## MnTe (manganese telluride) (space group I4̄m2)
DD-r²SCANH results
calculated energy band gap: 3.0 eV
observed: MnTe (P63/mmc): band gap = 1.3 eV (roughly, an indirect gap, at liquid-helium temperature, on a bulk sample)

## CdBe3S3Se (space group Pmm2)
DFT-LDA results
minimum optical phonon frequency ω_min at the Γ point (imaginary modes negative): 69.50 cm⁻¹

## cubic Nb₃Sn
rSCAN results
density of electronic states g(E) within roughly 0.2 eV on either side of the Fermi level: 1.393 states/eV per atom

## HfO₈Si₂Sn (space group Cmm2)
r²SCAN results
minimum optical phonon frequency ω_min at the Γ point (imaginary modes negative): 89.33 cm⁻¹
mean phonon thermal conductivity κph at a temperature of 300 K: 9.048 W/m·K
mean κ_lat of the monoisotopic crystal at T = 300 K: 9.115 W/m·K

## Ti₂VB₆ (titanium vanadium boride) (space group P6/mmm)
GGA-PBEsol results
density of electronic states g(E) within roughly 0.2 eV on either side of the Fermi level: 0.262 states/eV per atom
Hill-averaged shear modulus GH: 263.1 GPa
aggregate Young's modulus Y (VRH): 598.9 GPa
elastic tensor component C11: 683.1 GPa
elastic tensor component C12: 88.16 GPa
elastic tensor component C13: 124.0 GPa

## Cd₃Zn₂S₅ (cadmium zinc sulfide) (space group I4̄m2)
r²SCAN results
formation energy from the elements: -0.9 eV/atom

## ScGa₂N₃ (scandium gallium nitride) (space group Imm2), at the lattice parameters of ScIn₂N₃
GGA-PBEsol results
static εr: 17

## Sr2RuGa (space group R3m), at 4.5 GPa
rev-vdW-DF2 results
mean atomic volume: 28 Å^3/atom